{"formula": "Au12Ge", "sg": "Im-3", "case": "Pd substituting for Au, 1 in 24", "xc": "r2SCAN meta-GGA", "cell length a [Å]": 7.734, "average of the 11 shortest interatomic distances from the doping site [Å]": 2.856, "relative change in volume per atom [%]": -0.547}
{"formula": "KLiZnO₂", "sg": "#12", "case": "B replacing Zn, on 1 of 6 sublattice sites", "xc": "r2SCAN meta-GGA", "cell length a [Å]": 10.80, "lattice parameter b [Å]": 3.309, "lattice parameter c [Å]": 8.170, "average of the 4 shortest interatomic distances from the doping site [Å]": 1.720, "relative change in volume per atom [%]": 1.610}
{"formula": "TiZr2GeO8", "sg": "C222", "xc": "r2SCAN meta-GGA", "cell length a [Å]": 5.459, "lattice parameter b [Å]": 10.16, "lattice parameter c [Å]": 5.459}
{"formula": "Al4CO4", "sg": "Cmc21", "xc": "r2SCAN meta-GGA", "cell length a [Å]": 5.738, "lattice parameter b [Å]": 8.538, "lattice parameter c [Å]": 9.095, "measured": "a = 5.76, b = 8.537, c = 9.121 Å (diffraction, on the paper's own axes)"}